First-principles data

Sn2Ta2O7 in C2/m / PET-OMat-S (machine-learned potential) / cell volume per atom: 14.3 Å3/atom; vs expt.: Sn2Ta2O7 (Fd-3m): volume 13.08 Å³/atom (diffraction)
BeCd3S4 in I-42m / PET-OMAD-S (machine-learned potential) / elastic stiffness constant C44: 33.74 GPa / Poisson's ratio (Hill): 0.334 / longitudinal wave speed cL in a polycrystal: 4.680 km s⁻¹ / S-wave velocity of the polycrystalline material: 2.339 km s⁻¹ / elastic-constant Debye temperature TD: 280.9 K